First-principles data

Formula  Symmetry  System  Functional  Remark  Result  experiment
rhombohedral Sn3GeSi  R3m  -  PET-MAD-S 1.6 (machine-learned potential)  -  volume 29.6 Å³ per atom  -
orthorhombic intermetallic Co5Cu3  Fmm2  (010)-plane biaxial strain: -1.5%  DFT-LDA  -  density of states within about 0.2 eV of the Fermi energy 1.026 states/eV per atom; spin polarization around the Fermi energy -64.23 %; largest atomic spin magnetic moment 1.460 μ_B  -
tetragonal CsRbCu2Hf2N4  I-42m  (001)-plane biaxial strain: +1%  PET-OMAD-S (machine-learned potential)  -  volume 18.7 Å³ per atom  -
hexagonal intermetallic CoAgNi2  P6/mmm  in the CoAgCu2 lattice  DFT (PBE)  -  density of states within about 0.4 eV of the Fermi energy 1.659 states/eV per atom; spin polarization around the Fermi energy -52.71 %; largest atomic spin magnetic moment 1.885 μ_B  -
In5GaSb6  C2/m  -  r2SCAN meta-GGA  -  lattice parameter a 13.33 Å; cell parameter along the b axis 6.073 Å; cell length c 8.623 Å; crystallographic density D_x 6.913 g/cc; mean distance to the closest neighbouring atom 2.962 Å; cell angle beta (conventional cell) 108.9 deg  -
trigonal tin platinum sulfide (SnPtS4)  P3m1  -  r2SCAN+D3(BJ)  -  total (electronic + ionic) dielectric constant 12.7  -
BiSbSeTe2  -  two-dimensional (2D) nanosheet, -1.5% uniaxial strain along the shortest lattice vector  HSE06@PBE  -  EA 4.07 eV  -
trigonal intermetallic AgCuSn  P3m1  in the AgCuAl lattice  DFT (PBE)  -  density of states within about 0.2 eV of the Fermi energy 0.238 states/eV per atom  -
InGaS2  P3m1  -  PBE+D3(BJ)  -  harmonic average of the effective mass of holes over crystal directions 0.308 m_0  -
monoclinic magnesium cadmium zinc oxide (Mg3CdZn2O6)  Cm  uniaxial strain ∥ [010]: +3%, transverse dimensions constant  MACE-MPA-0 (machine-learned potential)  -  E_strained − E_unstrained 5.646 meV atom⁻¹; σ_uniaxial (tensile > 0) 4.518 GPa  -
alpha-nickel monosulfide  P63/mmc  (11-20)-plane biaxial strain: +1.2%  PET-OMat-S (machine-learned potential)  -  volume 13.4 Å³ per atom  unstrained NiS (P63/mmc): volume = 13.71 Å³/atom (300 K, diffraction)
B2 TiNi  Pm-3m  at 7.5 GPa  MEAM (force field)  -  enthalpy difference with respect to the P-6m2 structure -416.0 meV atom⁻¹  -
Pb9Si7  Cm  on the lattice of Sn9Si7  r2SCAN meta-GGA  -  mean distance to the closest neighbouring atom 2.729 Å; Pb-site bond length averaged over the 4 nearest neighbours 2.942 Å  -
hexagonal intermetallic CoMn  P-6m2  -  DFT (PBE)  doubtful  crystallographic density D_x 9.067 g/cc; mean distance to the closest neighbouring atom 2.435 Å; lattice parameter a 2.470 Å; cell length c 3.948 Å; Mn-site bond length averaged over the 12 nearest neighbours 2.452 Å  -
rhombohedral YAlO3 (yttrium orthoaluminate)  R-3c  -  LAK  doubtful: it includes the strain energy of another functional's geometry  energy relative to the Pm-3m phase -90.35 meV atom⁻¹  -
trigonal W4S5Se3  P3m1  (0001)-plane biaxial strain: -1%  PBE0  -  computed minimum direct band gap 2.881 eV  -
rhombohedral Al2O3 (aluminum oxide)  R-3  ε_biax = -4.5% in the (0001) plane, all other strains zero  DFT (PBEsol)  doubtful  harmonic average of the effective mass of holes over crystal directions 1.260 m_0  -
cubic cesium rubidium hydride (CsRb3H4)  Pm-3m  +0.75% axial strain in the [110] direction  DFT (PBEsol)  -  crystallographic density D_x 2.964 g/cc; mean distance to the closest neighbouring atom 3.014 Å; distance from rubidium to the closest atom in its first coordination shell 3.014 Å; longest Rb bond length in the first coordination shell 3.023 Å; average strain perpendicular to the loading direction -0.176 %  -
trigonal Zn6SSe5  P3m1  -  PET-MAD-S 1.6 (machine-learned potential)  -  volume 22.2 Å³ per atom  -
orthorhombic GeSiO4  Cmmm  -  DFT (PBEsol)  -  total (electronic + ionic) dielectric constant 12.2  -
hexagonal LaScO3 (lanthanum scandate)  P63/mmc  -  DFT (PBEsol)  -  computed minimum direct band gap 3.356 eV  LaScO3 (Pnma): band gap = 6.0 eV (onset of optical conductivity)
monoclinic tungsten molybdenum chromium nitride (W2Mo5CrN8)  Pm  -2% axial strain in the [010] direction  DFT (PBEsol)  -  longest Mo bond length in the first coordination shell 2.204 Å; average strain perpendicular to the loading direction 0.470 %  -
tetragonal MoOS  P4/nmm  -  optB88-vdW  -  computed E_g 0.00 eV  -
tetragonal CrN (chromium mononitride)  I4/mmm  uniaxial strain ∥ [001]: +2%, transverse dimensions constant  DFT (PBEsol)  -  net spin moment 0.00 μ_B/atom  -
NaMg14Nb  P-6m2  +3% biaxial strain in the (11-20) plane  DFT (PBEsol)  -  computed E_g 0.00 eV  -
wurtzite beryllium telluride  -  -  PBE+D3  doubtful  C44 32.23 GPa  -
tetragonal barium zirconium hafnium oxide (Ba3ZrHf2O9)  P4/mmm  in the Ba3ZrTi2O9 lattice  DFT (PBEsol)  -  mean distance to the closest neighbouring atom 2.187 Å; Hf-site bond length averaged over the 6 nearest neighbours 2.022 Å  -
trigonal GeSi2  P3m1  -  r2SCAN meta-GGA  -  volume 20.9 Å³ per atom  -
tetragonal zirconium dihydride  -  -  DFT (PBEsol)  -  volume 9.0 Å³ per atom  volume = 9.25 Å³/atom (diffraction)
triclinic AlNbO4 (aluminium niobate)  P-1  -  DFT (PBEsol)  -  volume 12.1 Å³ per atom  -
tetragonal scandium lead tantalum oxide (ScPb2TaO6)  P4/mmm  -  WC  -  formation energy per atom -2.57 eV per atom  -
tetragonal lithium strontium manganese fluoride (LiSrMn2F11)  I4/mcm  -  PBE+U  -  largest atomic spin magnetic moment 2.950 μ_B  -